Simulation summary

zinc-blende FeN, +0.8% [110] uniaxial strain / PBEsol / wavenumber of the lowest-lying optical phonon at the Brillouin zone centre (negative if imaginary) 644.2 cm-1
In4GaAlP6 (Cm), -3% uniaxial strain along [100] / rVV10 / harmonic mean of the directional hole effective masses 0.209 m_0
SnOS (P213) / PBEsol / G_Hill 16.39 GPa / E_Hill 46.47 GPa / c11 115.4 GPa / c12 82.47 GPa / c44 16.34 GPa
HgIn2Te4 (Ama2) / r²SCAN / energy per atom referenced to the I-4 atomic arrangement 13.32 meV atom⁻¹
cubic SrTiO3 / PBEsol / calculated bandgap 1.9 eV [lab value: band gap = 3.2 eV (bulk)]
B3Al2Sb5 (Imm2) / r²SCAN / heat of formation 0.2 eV atom⁻¹
ZrSiO4 (F-43m), pressure: 5 GPa / rigid-ion Morse (force field) (remark: without LO-TO splitting) / highest Γ-point phonon frequency 1156 cm-1 [lab value: ZrSiO4 (zircon, tetragonal, I41/amd) at ambient pressure: highest zone-centre phonon = 1008 cm⁻¹ (Raman spectroscopy)]
CdZn3Se3Te (Pmm2), +5.4% shear strain between [010] and [100] / Stillinger-Weber (force field) / strain energy per atom 5.483 meV atom⁻¹ / shearing stress 1.281 GPa
BaLi2SnSe4 (I-42m) / PBE0@PBE / calculated bandgap 3.2 eV [lab value: band gap = 2.18 eV (powder)]
CdCl2-type CoCl2 (R-3m), +1.6% uniaxial strain along [11-20], other dimensions held / r2SCAN+rVV10 / magnetic moment 1.0 μB/atom
Ga3AlAs3Bi (Pm) / GFN1-xTB (tight binding) / atomic volume 27 Å^3/atom
BiSbSTe2, 2D sheet / SevenNet-l3i5+D3(BJ) (machine-learned potential) / wavenumber of the lowest-lying optical phonon at the Brillouin zone centre (negative if imaginary) 38.00 cm-1